DFT results

1. Na₂ZnGeO₄ [Pc]: r2SCANh calculated energy gap 4.3 eV
2. Li₅AsS₄Br₂ [Amm2]: r2SCAN+rVV10 calculated energy gap 2.4 eV
3. BaSF [C2/m]: HSE06 calculated energy gap 3.6 eV; vs observed: band gap 2.7 eV (optical reflectance)
4. Cu₂MgGeTe₄ [I4̄]: HSE06 calculated energy gap 0.6 eV
5. dimorphite (tetraarsenic trisulfide): DD-r2SCANH with spin-orbit coupling calculated energy gap 3.2 eV
6. Mg₂NiTa₂O₈ [C2/c]: HSE06 calculated energy gap 4.9 eV
7. double perovskite Sr₂MgOsO₆: HSE06 calculated energy gap 0.8 eV
8. Ca2LaTaO6 [Pc]: r2SCANh calculated energy gap 5.5 eV
9. CaLaMnNbO₆ [Pc]: HSE06 calculated energy gap 3.3 eV
10. ScB3O6 [C2]: HSE06 calculated energy gap 6.2 eV
11. Zn₂TeS [P4̄m2]: HSE06 calculated energy gap 1.9 eV; vs observed: ZnS0.5Te0.5 (alloy): band gap 2.36 eV
12. Ag₂InGaO₄ [P2/m]: HSE06 calculated energy gap 1.7 eV
13. Ac₃InS₆ [Cmc2₁]: HSE06 calculated energy gap 3.4 eV
14. AgAlSiTe4 [I-4]: DD-r2SCANH with spin-orbit coupling calculated energy gap 1.8 eV
15. defect chalcopyrite cadmium gallium telluride: an optimally tuned hybrid with spin-orbit coupling calculated energy gap 1.9 eV
16. Bi₄Te₅S [Cm]: HSE06 (remark: without spin-orbit coupling) calculated energy gap 0.7 eV
17. LaAsP [P21/c]: r2SCAN+rVV10 calculated energy gap 0.2 eV
18. InSiS₃ [P3̄1m]: DD-RSH-CAM with spin-orbit coupling calculated energy gap 2.5 eV
19. LiSr₃Tl [Cmcm]: r2SCAN+rVV10 calculated energy gap 0.0 eV
20. chalcopyrite-type zinc tin diphosphide: r²SCAN calculated energy gap 1.2 eV; vs observed: band gap 1.45 eV (chalcopyrite, 300 K, direct, undoped)
21. Mg₂AlCr₃S₈ [R3̄m]: HSE06 calculated energy gap 2.8 eV
22. La3BiO6 [Ibca]: HSE06 calculated energy gap 4.0 eV
23. Na3BS3 [C2/c]: HSE06 calculated energy gap 3.6 eV
24. Sr₂Ca₂Sb₂O [I4/mmm]: r2SCAN+rVV10 calculated energy gap 1.2 eV
25. Sc₄Hf₃O₁₂ [P1̄]: HSE06 calculated energy gap 6.0 eV
26. copper(I) tetracyanoborate [P4̄3m]: DD-RSH-CAM with spin-orbit coupling calculated energy gap 7.3 eV
27. Sn₂SeBr₂ [R3̄m]: HSE06 with spin-orbit coupling calculated energy gap 1.2 eV
28. Mg3Ga2P4 [C2/c]: HSE06 calculated energy gap 1.3 eV
29. BGGSe [P1]: HSE06 calculated energy gap 2.9 eV; vs observed: BaGa2GeSe6 (R3): band gap 2.81 eV
30. CdIn₂GeN₄ [Pmn2₁]: HSE06+D3 calculated energy gap 1.6 eV
31. Tl3AsO4 [P63]: HSE06 calculated energy gap 3.2 eV
32. CuMg₂InSe₄ [I4̄2m]: HSE06 calculated energy gap 1.9 eV